Computed values

MoWS4 [P-3m1, No. 164] by optB88-vdW (remark: doubtful: it includes the strain energy of another functional's geometry) → formation enthalpy -1.05 eV/atom
CsTe2O6 [Fd-3m], on the lattice of CsSe2O6 by r2SCAN meta-GGA → mean nearest-neighbour (NN) spacing 2.004 Å, average of the 6 shortest interatomic distances from the Te site 1.889 Å
MgYV2O6 [P21] by PBE+U → average volume per atom 10.9 Å³/atom
NaYBi6 [P4/mmm, No. 123], at 6 GPa by DFT (PBEsol) → average volume per atom 26.5 Å³/atom
delafossite CuScO2 [R-3m, No. 166] by r2SCAN meta-GGA → computed electronic band gap 2.47 eV; vs observed: optical gap = 3.88 eV (3-layer polytype, powder, UV-vis absorption spectra)
HfSi4C5 [R3m, No. 160] by rev-vdW-DF2 → me* 0.69 mₑ
HfCo2PtSi4 [Pm, No. 6] by SevenNet-0 (machine-learned potential) → lowest zone-centre optic mode frequency (negative when imaginary) 64.04 cm^-1
Ta2NbSi6 [C222, No. 21] by optB86b-vdW → DOS near EF (about ±0.2 eV) 0.372 states/eV per atom
Mg2SSe [P3m1] by DFT (PBE) → mass per unit volume 2.660 g/cc, mean nearest-neighbour (NN) spacing 2.505 Å, lattice constant a 4.138 Å, unit-cell parameter c 13.44 Å, average of the 4 shortest interatomic distances from the Mg site 2.530 Å
Si2O3H2 [R-3, No. 148] by rev-vdW-DF2 (remark: doubtful) → hole eff. mass (directional harmonic avg.) 6.612 mₑ
wurtzite CdS, -0.8% strain applied along the [11-20] axis by DFT (PBEsol) → lattice constant a 4.133 Å, unit-cell parameter c 6.734 Å, mass per unit volume 4.845 g/cc, mean nearest-neighbour (NN) spacing 2.522 Å, d_min(S–first shell) 2.522 Å, largest S–ligand distance in the first coordination shell 2.529 Å; vs observed: unstrained CdS (hexagonal, P63mc): a = 4.135, c = 6.749 Å, density = 4.82 g/cm³ (298 K)
Fe5Pt3Ni2 [P4/mmm], -3% biaxial strain in the (100) plane by revPBE → computed electronic band gap 0.00 eV
CdZnSnO4 [Pmma, No. 51], +1.5% strain applied along the [001] axis by DFT (PBEsol) → lattice constant a 6.132 Å, b lattice parameter 3.253 Å, unit-cell parameter c 9.085 Å, mass per unit volume 6.607 g/cc, mean nearest-neighbour (NN) spacing 2.037 Å, d_min(Sn–first shell) 1.990 Å
CuAu-ordered AlGaAs2 [P-4m2, No. 115], -1.5% (110) biaxial strain by DFT (PBE) → lattice constant a 4.058 Å, unit-cell parameter c 5.650 Å, mass per unit volume 4.402 g/cc, mean nearest-neighbour (NN) spacing 2.469 Å, d_min(Ga–first shell) 2.478 Å, largest Ga–ligand distance in the first coordination shell 2.478 Å
CaPbTi2O6 [Pmm2, No. 25], -1.5% strain applied along the [010] axis by DFT (PBEsol) → largest O–ligand distance in the first coordination shell 1.983 Å, average strain perpendicular to the loading direction 0.994 %
In2SbBi [P4mm, No. 99], +1.5% (001) biaxial strain by r2SCAN meta-GGA → computed electronic band gap 0.00 eV
Ga3AlAs4 [P3m1, No. 156], +3.6% strain applied along the [0001] axis by SevenNet-0+D3(BJ) (machine-learned potential) → average volume per atom 23.3 Å³/atom
TaWS4, sheet by DFT (PBEsol) → mean nearest-neighbour (NN) spacing 2.416 Å, thickness t measured between outermost atomic centres 3.127 Å, lattice constant a 3.232 Å, b lattice parameter 5.612 Å, average of the 3 shortest interatomic distances from the S site 2.428 Å
Pb2ZrSnO6 [Amm2, No. 38] by MACE-MPA-0+D3(BJ) (machine-learned potential) → formation enthalpy -2.13 eV/atom
SnWO5 [Pm], +0.8% biaxial strain in the (001) plane by DFT (PBE) → hole eff. mass (directional harmonic avg.) 2.148 mₑ
SnO [Cmc21, No. 36] by HSE06@PBE → computed electronic band gap 2.10 eV; vs observed: SnO (P4/nmm): band gap = 0.7 eV
Gd3Fe3Pb4 [I-43d, No. 220] by PBE+U → average volume per atom 24.5 Å³/atom
SiGe [P21/m, No. 11], (001) biaxial strain, ε∥ = +2.4%, ε⊥ = 0 by B3LYP → computed Eg (direct) 1.843 eV
Hf2ZrSiO8 [C222, No. 21] by LAK (remark: doubtful) → hole eff. mass (directional harmonic avg.) 3.003 mₑ
Hf2TaNbC4 [Imma, No. 74], ordered, space group Imma, 62% unlike pairs by WC (remark: doubtful: it includes the strain energy of another functional's geometry) → formation enthalpy -0.91 eV/atom
HfTiSe2Te2, isolated sheet by DFT (PBEsol) → DOS near EF (about ±0.2 eV) 0.370 states/eV per atom
Cs2NaAlCl6 [Fm-3m] by DFT (PBEsol) → lowest zone-centre optic mode frequency (negative when imaginary) 51.67 cm^-1, ε∞ (isotropic average) 2.942, orientationally averaged refractive index in the long-wavelength limit 1.715, birefringence n∥ − n⊥ relative to the optic axis 0.000
2H-AlP by GW (G₀W₀@PBE) → computed electronic band gap 2.81 eV; vs observed: AlP (F-43m): band gap = 2.5 eV (4 K, excitonic edge of the indirect gap)
Cu2NCl [C2, No. 5] by PET-OMAD-S (machine-learned potential) → K0 90 GPa
InBPSb [R3m, No. 160] by DFT (PBE) → lowest zone-centre optic mode frequency (negative when imaginary) 64.89 cm^-1
GeWO5 [I4mm, No. 107] by DFT (PBE) → mass per unit volume 4.817 g/cc, mean nearest-neighbour (NN) spacing 1.824 Å, lattice constant a 5.104 Å, unit-cell parameter c 8.904 Å, average of the 5 shortest interatomic distances from the Ge site 1.830 Å
CsO3Cl [R3m, No. 160] by DFT (PBE) → lowest zone-centre optic mode frequency (negative when imaginary) 56.02 cm^-1, ε∞ (isotropic average) 2.376, orientationally averaged refractive index in the long-wavelength limit 1.541, birefringence n∥ − n⊥ relative to the optic axis -0.112; vs observed: refractive index = 1.508 (powder, at 589 nm, along c, grain immersion in white light)